Task: estimate the LAK result for YScO$_3$ (yttrium scandate) [R3c, No. 161].
Answer: average volume per atom 13 A^3/atom

Task: estimate the DSH result for N (nitrogen) [P$\bar{1}$, No. 2] (P = 2 GPa).
Answer: calculated energy gap 13.4 eV
In the lab, N2 (Pa-3) shows an optical gap of 8.5 eV (film, 6 K, VUV absorption).

Q: What does DFT-r2SCAN give for SrAgSi$_3$ [I4mm, No. 107] (lattice fixed to that of SrAgGe$_3$)?
A: The ρ$_0$ × λ (∥ c) is 69.23 10⁻¹⁶ Ω m².

Q: What does AM05 give for NaHClBr [Cm, No. 8]?
A: The static dielectric constant is 7.

Q: What does BEEF-vdW give for 2H-tin disulfide [P$\bar{3}$m1, No. 164] (+0.8% equibiaxial strain in (10$\bar{1}$0))?
A: The minimum optical phonon frequency ω$_{min}$ at the Γ point (imaginary modes negative) is 184.8 1/cm.

Task: estimate the DFT-r2SCAN result for ordered Zr$_{0.5}$Ti$_{0.5}$Co$_3$Al$_2$ [I4/mmm, No. 139].
Answer: magnetic moment 0.2 Bohr magnetons per atom

Q: What does TM give for W$_6$GeSi$_2$ [P$\bar{6}$2m, No. 189]?
A: The density of states within about 0.2 eV of the Fermi energy is 0.583 states/eV per atom.

Task: estimate the HISS+SOC result for Ta$_2$Al$_3$ [Fdd2, No. 43].
Answer: density of states within about 0.2 eV of the Fermi energy 0.454 states/eV per atom

Q: What does PET-OMAD-S (machine-learned potential) give for Al$_5$N$_2$PAs$_2$ [R3m, No. 160]?
A: The Hill shear modulus is 34.33 GPa, the E$_{VRH}$ is 91.79 GPa, the c$_{11}$ is 125.5 GPa, the c$_{12}$ is 72.96 GPa, the c$_{13}$ is 61.02 GPa and the c$_{33}$ is 218.9 GPa.

Task: estimate the MACE-MPA-0 (machine-learned potential) result for PbGe2Si5 [Pmm2].
Answer: E$_f$ 0.2 eV per atom

Task: estimate the BEEF-vdW result for Ti$_3$Pb [Cmcm, No. 63].
Answer: density of states within about 0.4 eV of the Fermi energy 1.328 states/eV per atom

Q: What does r2SCAN+D3(BJ) give for rock-salt cadmium oxide (-2.4% [001] uniaxial strain)?
A: The calculated energy gap is 0.0 eV.
When unstrained CdO (rocksalt, Fm-3m) is measured, the band gap is 0.84 eV (300 K, indirect).